DFT results

When InTaO4 in Cmmm (under biaxial strain of +3% in the (001) plane) is calculated with SCAN+rVV10, the volume is 13 A^3/atom. When unstrained InTaO4 (P2/c) is measured, the volume is 11.98 Å³/atom (diffraction).

When ordered In0.5Al0.5Se in C2/c is calculated with PBEsol, the volume is 25 A^3/atom.

We ran PBEsol on BeSe in P42/mnm and found that its volume is 18 A^3/atom.

We ran MACE-MPA-0 (machine-learned potential) on Ba2ScBiO6 in R-3 and found that its volume is 15 A^3/atom.

When Al4SbPBi2 in I-4 is calculated with MACE-MPA-0 (machine-learned potential), the volume is 29 A^3/atom.

When Sr2Mg2HfScPt4 in C222 is calculated with HSE06, the volume is 23 A^3/atom.

When Li5PS in P4/mmm ([001] axis strained uniaxially by -0.8%) is calculated with vdW-DF-cx, the volume is 14 A^3/atom.

We ran PET-OMat-S (machine-learned potential) on rhombohedral LaFeO3 in R-3c (-1% uniaxial strain along [0001]) and found that its volume is 12 A^3/atom. In experiments on unstrained LaFeO3 (Pnma), the volume is 12.14 Å³/atom (275 K, diffraction).

We ran PET-MAD-S 1.6 (machine-learned potential) on LuPdSi in P63/mmc and found that its volume is 18 A^3/atom.

When MoPt2-type VPt2 in Immm (under biaxial strain of -1% in the (001) plane) is calculated with r²SCAN, the volume is 14 A^3/atom. In experiments on unstrained VPt2 (Immm), the volume is 14.39 Å³/atom (diffraction).

We ran r²SCAN on La3CdAl3Ge2 in P-62m and found that its volume is 24 A^3/atom.

When Cu2ZnSiS2Se2 in Fmm2 is calculated with HSE06, the volume is 20 A^3/atom.

We ran r²SCAN on TaNb2Si2 in P4/mbm and found that its volume is 16 A^3/atom.

When SrZnSn3 in I4mm is calculated with PET-OMAD-S (machine-learned potential), the volume is 27 A^3/atom.

We ran r²SCAN+SOC on NbTa2W3 in Cmm2 and found that its volume is 17 A^3/atom.

When HfSi3CGe3 in Pmm2 is calculated with LAK, the volume is 20 A^3/atom.

When NaCd2GaO4 in I-42m is calculated with r²SCANh+SOC, the volume is 14 A^3/atom.

When Ca6PdSb2Au3 in Immm is calculated with r²SCAN+D3(BJ), the volume is 25 A^3/atom.

We ran BEEF-vdW on B11 TiAg and found that its volume is 18 A^3/atom. In the lab, TiAg (P4/mmm) shows a volume of 17.17 Å³/atom (diffraction).

When SrYAl4 in F-43m (under biaxial strain of +1% in the (110) plane) is calculated with LDA, the volume is 21 A^3/atom.

When KNaTa2O6 in Fm-3m (under biaxial strain of -4.5% in the (001) plane) is calculated with MACE-MPA-0 (machine-learned potential), the volume is 12 A^3/atom.

When NbWMo4 in Cmm2 is calculated with PBEsol, the volume is 16 A^3/atom.

We ran r²SCAN+SOC on Si4GeSn3 in P2 and found that its volume is 26 A^3/atom.

We ran B1WC on Mg2SiGeAs4 in I-4 and found that its volume is 24 A^3/atom.